First-principles data

formula  space group  case  measured  theory  remark  result
CaCN2  R-3m  +2.4% uniaxial strain along [11-20]  unstrained CaCN2 (F5_1 type, R-3m): a = 3.68, c = 14.88 Å; unstrained CaCN2 (trigonal, R-3m): density 2.29 g/cm³ (293 K)  DFT-PBE  -  lattice constant c 14.81 Å; crystal density 2.209 g/cm3; mean NN distance 1.547 Å; shortest C–neighbor distance in the first coordination shell 1.237 Å; longest center-to-vertex distance in the C coordination polyhedron 1.237 Å; average Poisson strain -0.555 %
Sr3Ru2O5Br2  I4/mmm  -  -  DFT-PBEsol  doubtful  lattice constant c 25.60 Å
hafnium niobium nitride (HfNbN2)  P4/mmm  -1% uniaxial strain along [100]  -  DFT-PBEsol  -  lattice constant c 4.444 Å; crystal density 11.43 g/cm3; mean NN distance 2.213 Å; shortest Hf–neighbor distance in the first coordination shell 2.213 Å; longest center-to-vertex distance in the Hf coordination polyhedron 2.222 Å; average Poisson strain 0.358 %
otavite (CdCO3)  -  -2.4% biaxial strain in the (10-10) plane  unstrained CdCO3 (R-3c): a = 4.92, c = 16.295 Å (powder XRD); unstrained CdCO3 (otavite, R-3c): density 5.03 g/cm³ (calculated from X-ray cell)  DFT-PBE  -  lattice constant c 16.23 Å; crystal density 4.868 g/cm3; mean NN distance 1.497 Å; shortest C–neighbor distance in the first coordination shell 1.297 Å; longest center-to-vertex distance in the C coordination polyhedron 1.298 Å; lattice strain Δd/d0 of the (10-10) planes 2.348 %